compound & symmetry & case & method & remark & result & lab value \\
\hline
corundum-type Ti2O3 & R-3c & (0001) surface, 7.0 Å film & LDA & - & density of states within about 0.2 eV of the Fermi energy 1.237 states/eV per atom & - \\
Sn2SSe & Pmc21 & sheet, 2 layers & rev-vdW-DF2 & - & cleaving energy 0.5 J/m^2 & - \\
CsRbO6Cl2 & R3m & neutral Cl vacancy (site 1 of 2), 30-atom cell, from the pure elements & PBE & - & formation energy 1.3 eV & - \\
ordered Sn$_{0.5}$Ge$_{0.5}$Te$_{0.5}$Se$_{0.5}$ & P1, no. 1 & - & PBE & - & Se–neighbour distance averaged over the 6 closest atoms 3.080 angstrom & - \\
ordered Sn$_{0.2}$Si$_{0.8}$C & P3m1, no. 156 & neutral carbon self-interstitial, cell size N$_{atoms}$ = 30 & PBE & - & largest displacement of a host atom 0.617 angstrom & - \\
Cr2VO4 & Fd-3m & - & PW91 & - & density of states within about 0.4 eV of the Fermi energy 0.530 states/eV per atom; spin polarisation in the vicinity of the Fermi level 47.14 %; maximum site-projected spin moment 3.077 Bohr magnetons & - \\
Ba$_{2}$ZnTeO$_{6}$ & Fm$\bar{3}$m, no. 225 & - & PBEsol & - & cell length a 8.115 angstrom; mass density 7.005 g/cc; average nearest-neighbour interatomic distance 2.144 angstrom; Ba–neighbour distance averaged over the 12 closest atoms 2.870 angstrom & - \\
antifluorite Be$_{2}$B & - & silicon at the beryllium position, site fraction 1/32 & r2SCAN & - & density of states within about 0.4 eV of the Fermi energy 0.239 states/eV per atom & - \\
Pt$_{3}$Se$_{4}$S$_{2}$ & R3, no. 146 & sheet, 1 layer thick & LDA & doubtful & EA 4.4 eV & - \\
In5AlSb6 & Pm & - & MS2 & - & computed band gap 0.4 eV & - \\
CdZn & P-6m2 & (11-20) surface, 7.3 Å film & revPBE & - & electron work function 3.6 eV & - \\
WSSe & P$\bar{3}$m1, no. 164 & sheet, 4-layer & r2SCAN & - & ionization energy 4.7 eV & - \\
Si3GeO8 & C2 & neutral Si vacancy (site 2 of 2), 48-atom cell, from the pure elements & r2SCAN & doubtful: it includes the strain energy of another functional's geometry & formation energy 17.2 eV & - \\
TaC & - & (110) film, thickness ~9 Å, Nb replacing the outermost Ta atoms & PBE & - & density of states within about 0.2 eV of the Fermi energy 0.358 states/eV per atom & - \\
Al4P3As & Amm2 & - & PBE & - & cell length a 3.933 angstrom; b lattice parameter 7.866 angstrom; c-axis lattice parameter 11.11 angstrom & - \\
Al2PSb & P3m1 & (11-20) surface, 14.3 Å film & HSE06@PBE & - & computed smallest direct gap 1.580 eV & - \\
rock-salt TiN & - & neutral missing nitrogen atom, Ti-rich environment, 32 atoms per supercell & PBE & doubtful & formation energy -0.9 eV & - \\
AuInSn$_{2}$ & P$\bar{6}$m2, no. 187 & zinc at the gold position, 25% Zn substitution & r2SCAN & doubtful & density of states within about 0.4 eV of the Fermi energy 0.490 states/eV per atom & - \\
YSc$_{2}$In$_{2}$N$_{5}$ & C2/m, no. 12 & (100)-oriented surface, slab thickness = 9.4 Å & r2SCAN & - & computed band gap 0.0 eV & - \\
CdBiO$_{2}$Cl & P2$_{1}$/m, no. 11 & sheet, 2-layer & LDA & - & EA 4.4 eV & - \\
SrAg$_{2}$Ge$_{2}$ & I4/mmm, no. 139 & neutral missing silver atom, cell size N$_{atoms}$ = 25 & r2SCAN & - & average nearest-neighbor outward relaxation at the defect site -0.028 angstrom; largest displacement of a host atom 0.069 angstrom & - \\
h-ZrRuP & - & - & MACE-MPA-0 (machine-learned potential) & - & atomic volume 15 A^3/atom & - \\
C16 Zr2Ni & I4/mcm & Au substituting for Ni, 1 in 8 & r²SCAN+rVV10 & - & density of states within about 0.4 eV of the Fermi energy 1.092 states/eV per atom & - \\
ZrTi4N5 & Immm & - & PBEsol & - & density of states within about 0.4 eV of the Fermi energy 0.409 states/eV per atom & - \\
Ga2BiSe4 & P4/nnc & Al substituting for Ga (site 1 of 2), 1 in 8 & r2SCAN & - & energy of substitution -0.8 eV & - \\
zinc-blende SiC & - & - & LDA & - & v$_{L}$ (polycrystal) 12.26 km/s; isotropic aggregate V$_{S}$ 7.793 km/s; Debye temperature derived from elastic moduli 1181 K & longitudinal speed of sound = 11.2 km/s (cubic), Debye temperature = 1200 K (3C); SiC (phase not stated): transverse speed of sound = 7.5 km/s (ceramic, 298 K, hot-pressed) \\
Ru4Co3 & R-3m & - & SevenNet-l3i5 (machine-learned potential) & - & bulk modulus B$_{0}$ 258 GPa & - \\
ScAlO3 & C2/m & (100) surface, 10.6 Å film & LDA & - & EA 4.9 eV & - \\
Ge3Si & R3m & (11-20) surface, 4.0 Å film, hydrogen-capped & PET-OMat-S (machine-learned potential) & - & surface formation energy with respect to the bulk and H$_{2}$ molecules 0.191 J/m^2 & - \\
GeSe$_{2}$O$_{6}$ & P2$_{1}$/c, no. 14 & - & RPBE & - & computed smallest direct gap 3.213 eV & band gap = 5.27 eV (powder, optical diffuse reflectance) \\
ordered Ta$_{0.5}$Nb$_{1.5}$O$_{5}$ & Pm, no. 6 & - & SevenNet-0 (machine-learned potential) & - & atomic volume 19 A^3/atom & - \\
TiNbSi$_{4}$ & F222, no. 22 & (110)-oriented surface, slab thickness = 4.1 Å & PBEsol & - & surface energy γ 2.3 J/m^2 & - \\